Benchmark for C8H8HgN4S2 (Fdd2)

Volume: experiment: 12.40 Å³/atom (100 K, diffraction) | calculated: r2SCAN+rVV10 11.94 Å³/atom